Computed values

[DFT-PBEsol] In4SbAs3 (space group P3m1), -0.8% biaxial strain in the (0001) plane: volume = 29.5 Å³/atom
[DFT-PBE] Fe3CoPt4Ni4 (space group Pmm2): volume = 12.9 Å³/atom
[PET-OMAD-S (machine-learned potential)] HfNbN2 (space group P-6m2): volume = 10.9 Å³/atom
[DFT-PBEsol] YSc2Al3N6 (space group Cm): volume = 12.9 Å³/atom
[DFT (LDA)] HgPbTe2 (space group P-4m2): volume = 39.0 Å³/atom
[DFT-PBEsol] Fe2BiAsO6 (space group R3), ferromagnetic (10-11) planes stacked antiferromagnetically: volume = 12.2 Å³/atom
[PET-OMAD-S (machine-learned potential)] AgSn (space group P3m1): volume = 21.4 Å³/atom
[DFT-r2SCAN] ThNi2 (space group Fd-3m): volume = 16.0 Å³/atom; vs expt.: ThNi2 (P6/mmm): volume = 17.50 Å³/atom (diffraction)
[DFT-PBEsol] Sr2HfRuO6 (space group I4/m), +1% isotropic strain within the (100) plane: volume = 12.8 Å³/atom
[PET-OMat-S (machine-learned potential)] rock-salt LaN: volume = 18.7 Å³/atom; vs expt.: volume = 18.50 Å³/atom (diffraction)
[rev-vdW-DF2] Cr2OSI2 (space group Pmm2): volume = 22.9 Å³/atom
[DFT-PBE] Na2CaOF2 (space group P4/mmm), -1% isotropic strain within the (001) plane: volume = 16.7 Å³/atom
[SevenNet-l3i5 (machine-learned potential)] ZnSiN2 (space group R3m): volume = 10.7 Å³/atom
[rigid-ion Morse (force field)] brookite TiO2, ε_[010] = +3%, uniaxial: volume = 11.0 Å³/atom; vs expt.: unstrained TiO2 (Pbca): volume = 10.72 Å³/atom (diffraction)
[DFT-PBEsol] In4AlBN6 (space group P3m1), at 16 GPa: volume = 12.0 Å³/atom
[CHGNet 0.3.0 (machine-learned potential)] Mn2NiO3 (space group P-3m1), ε_[0001] = -0.8%, uniaxial: volume = 10.7 Å³/atom
[PET-MAD-S 1.6 (machine-learned potential)] cubic GeS (space group Fm-3m): volume = 19.9 Å³/atom; vs expt.: GeS (Pnma): volume = 20.48 Å³/atom (diffraction)
[PBE+D3(BJ)] AlB7N8 (space group Cmm2), ε_[001] = -2%, uniaxial: volume = 9.3 Å³/atom
[DFT-PBE] Ho2Co3Zn12Si2 (space group R-3m): volume = 14.9 Å³/atom
[rev-vdW-DF2] Hf2NP (space group R-3m): volume = 14.5 Å³/atom
[PET-OMat-S (machine-learned potential)] ZrTi2GeO8 (space group Cm): volume = 12.3 Å³/atom
[DFT-PBEsol] α-Zr (space group P6_3/mmc), +3% isotropic strain within the (10-10) plane: volume = 23.2 Å³/atom; vs expt.: unstrained Zr (P63/mmc): volume = 23.28 Å³/atom (diffraction)
[DFT-PBE] α-MnTe (space group P63/mmc), -3% uniaxial strain along [0001]: volume = 23.2 Å³/atom; vs expt.: unstrained MnTe (P63/mmc): volume = 25.20 Å³/atom (diffraction)
[DFT-PBE] zinc-blende MgS: volume = 23.7 Å³/atom; vs expt.: MgS (Fm-3m): volume = 17.61 Å³/atom (diffraction)
[DFT-PBEsol] Ti3V2Si3 (space group P6_3/mcm), -1% isotropic strain within the (10-10) plane: volume = 13.8 Å³/atom
[DFT-PBEsol] PbSnPF (space group Amm2), under 4 GPa: volume = 20.6 Å³/atom
[DFT-r2SCAN] Sr2PbSnO6 (space group I4/m), under 6 GPa: volume = 13.5 Å³/atom
[DFT-PBEsol] InGa2P3 (space group R3), under 3 GPa: volume = 21.3 Å³/atom
[SevenNet-l3i5 (machine-learned potential)] La2TiVS6 (space group Fm-3m): volume = 20.6 Å³/atom
[DFT-PBEsol] eta-Fe5Si3, -2.4% isotropic strain within the (0001) plane: volume = 10.6 Å³/atom; vs expt.: unstrained Fe5Si3 (P63/mcm): volume = 11.58 Å³/atom (diffraction)
[DFT-r2SCAN] TiW (space group R-3m): volume = 16.5 Å³/atom
[PBE+D3(BJ)] ScHS2 (space group Cmc2_1): volume = 18.9 Å³/atom